Computed values

crystal  symmetry  system  functional  remark  result  measured
CdSn4SeTe4  R3m  -  DFT (r2SCAN)  doubtful: differences from other cells or methods may come from unequal k-meshes, smearings or other settings  lowest zone-centre optic mode frequency (negative when imaginary) 25.38 cm^-1  -
rhombohedral double perovskite TaBiBa2O6  -  at 15 GPa  DFT-PBEsol  -  lowest zone-centre optic mode frequency (negative when imaginary) 46.68 cm^-1; orientationally averaged electronic relative permittivity εr,∞ 5.773; static refractive index n(0) averaged over directions 2.403; optical anisotropy Δn (ne − no) -0.033  -
In2Ga2Te5Se  Cm  -  B3PW91  -  computed lowest direct bandgap 1.311 eV  -
InGaMo2O8 (indium gallium molybdenum oxide)  P-3m1  -  DFT (r2SCAN)  doubtful  hole conductivity effective mass (directional harmonic mean) 2.337 mₑ  -
AlB2-type MnB2  P6/mmm  +0.75% uniaxial strain along [1-100]  DFT (r2SCAN)  -  atomic volume 8 A^3/atom  unstrained MnB2 (P6/mmm): volume 7.92 Å³/atom (diffraction)
HfTi4ZrN6 (hafnium titanium zirconium nitride)  P4/mmm  -  DFT-PBEsol  -  bulk resistivity at room temperature 25 μΩ-cm  -
Cd4S2SeTe  Amm2  -  DFT-PBEsol  -  atomic volume 28 A^3/atom  -
calcite CaCO3  R-3c  -  SevenNet-0+D3(BJ) (machine-learned potential)  -  atomic volume 12 A^3/atom  volume 12.23 Å³/atom (298 K, diffraction)
Cd2GeSiN4  I-4  -  DFT (r2SCAN)  -  atomic volume 12 A^3/atom  -
Al5P2As3  I-4m2  -  hybrid DFT (HSE06)  -  computed lowest direct bandgap 2.224 eV  -
HgBiSb (mercury bismuth antimonide)  P3m1  -  HSEsol  -  average DOS within approximately ±0.4 eV of the Fermi level 0.298 states/eV per atom; highest phonon frequency at q = 0 for the cell used in the calculation 135.3 cm^-1; formation energy referenced to the P-3m1 phases of HgSb2 and HgBi2 1.273 meV atom⁻¹  -
Sn2PtSSe5  P3m1  at 2 GPa  rVV10  without LO-TO splitting  maximum zone-center phonon frequency (no LO-TO splitting) 281 cm^-1  -
Sr-Rh-Al compound Sr2Rh3Al  R-3m  -  DFT-PBEsol  -  basal-plane ρλ 17.62 10⁻¹⁶ Ω m²; (ρλ)_c 17.84 10⁻¹⁶ Ω m²; Poisson's ratio (Voigt–Reuss–Hill average) 0.322; longitudinal sound speed in the polycrystalline material 4.603 km/s; speed of sound (shear waves, polycrystal) 2.358 km/s; θD from elastic constants 296.1 K  -
HgZn4S5 (mercury zinc sulfide)  I-4  -  DFT-PBEsol  -  bulk modulus K 75 GPa  -
Sc-Ir-Sn compound ScIrSn  F-43m  -  hybrid DFT (HSE06)  -  ΔEf -0.8 eV per atom  -
Zn-Ga-Al compound Zn3GaAl  P63mc  -  PET-OMat-S (machine-learned potential)  -  Hill shear modulus 9.80 GPa; isotropic Young's modulus in the Voigt–Reuss–Hill (VRH) scheme 27.94 GPa; elastic stiffness c11 79.22 GPa; elastic stiffness c12 56.64 GPa; elastic stiffness c13 56.79 GPa; elastic stiffness c33 66.65 GPa  -